First-principles data

[DFT-LDA] ordered In0.4Ga0.6N (C2), uniaxial strain ∥ [010]: -3%: hole eff. mass (directional harmonic avg.) = 0.192 m₀
[r²SCAN+rVV10] Sn2Ge2SSe3 (Pm), +1.5% shear strain between [001] and [100]: hole eff. mass (directional harmonic avg.) = 0.426 m₀, total energy per atom referenced to zero strain = 0.364 meV atom⁻¹, shear stress τ = 0.310 GPa
[rev-vdW-DF2] BiFeO3 (P4mm), +0.8% biaxial strain in the (001) plane (remark: doubtful): hole eff. mass (directional harmonic avg.) = 2.324 m₀
[vdW-DF-cx] Li2TaSbO6 (R3) (remark: doubtful): hole eff. mass (directional harmonic avg.) = 2.052 m₀
[r2SCAN meta-GGA] ordered Hf0.5Zr0.5GeO4 (Cm): hole eff. mass (directional harmonic avg.) = 2.849 m₀
[BLYP] ordered NaBr0.75Cl0.25 (Pm-3m), P = 2 GPa: hole eff. mass (directional harmonic avg.) = 1.074 m₀
[r²SCAN+rVV10] BiSbSe2Te (R3m): hole eff. mass (directional harmonic avg.) = 0.411 m₀
[r2SCAN meta-GGA] ordered Ge0.75Si0.25O2 (Cmmm), +1.5% biaxial strain in (100), no Poisson relaxation: hole eff. mass (directional harmonic avg.) = 1.316 m₀, total energy per atom referenced to zero strain = 8.427 meV atom⁻¹, mean in-plane stress (negative in compression) = 10.41 GPa
[r2SCAN meta-GGA] Sn2HfSiO8 (Pm): hole eff. mass (directional harmonic avg.) = 1.783 m₀
[LAK] ordered Cd0.5Zn0.5S0.5Se0.5 (P3m1): hole eff. mass (directional harmonic avg.) = 0.430 m₀
[DFT-LDA] Pb3Se2Te (Immm), uniaxial strain ∥ [010]: -0.8%: hole eff. mass (directional harmonic avg.) = 0.116 m₀
[revPBE+SOC] cubic PbCsBr3 (Pm-3m): hole eff. mass (directional harmonic avg.) = 0.167 m₀ [lab value: PbCsBr3 (Pnma): hole mass 0.26 m_e (angle-resolved photoelectron spectroscopy)]